First-principles data

SbAs3N4O4 (space group #1)
functional: r²SCAN
static permittivity: 7.4

Sn2ZrS3Se3 (space group P3m1), at 2 GPa
functional: r²SCAN
calculated smallest direct gap: 1.211 eV

Sc3ZrN4 (space group Cmmm)
functional: MACE-MPA-0 (machine-learned potential)
energy of formation: -1.95 eV per atom

AgPt5 (space group C2/m)
functional: GGA-PBEsol
remark: without LO-TO splitting
top optical phonon: 207 cm⁻¹

Li3O (space group #162)
functional: r²SCAN+SOC
volume: 14.7 Å³ per atom

CaZn2As2 (space group #164)
functional: PET-OMAD-S (machine-learned potential)
volume: 20.4 Å³ per atom
experiment: volume 21.03 Å³/atom (diffraction)

InGaAsSb (space group #11)
functional: GGA-PBEsol
density: 6.679 g/cm³
mean distance to the nearest neighbour: 2.669 Å
lattice constant a: 3.802 Å
lattice constant b: 4.974 Å
lattice constant c: 10.06 Å
β of the conventional cell: 94.94 °

CdMg2Se2Te (space group Cmc21)
functional: PET-OMAD-S+D3(BJ) (machine-learned potential)
energy of formation: -0.83 eV per atom

ZrVNb2N4 (space group P3m1)
functional: MACE-MPA-0 (machine-learned potential)
lowest optical phonon at the zone centre (negative if imaginary): 111.8 cm⁻¹

CuCd2InSe4 (space group #8), under biaxial strain of +1% in the (010) plane
functional: r²SCAN+rVV10
volume: 26.5 Å³ per atom

Mo4ZnAlC2 (space group #187)
functional: GGA-PBEsol
remark: without LO-TO splitting
top optical phonon: 660 cm⁻¹

In3Al2AsSb4 (space group #160)
functional: GGA-PBEsol
energy of formation: -0.11 eV per atom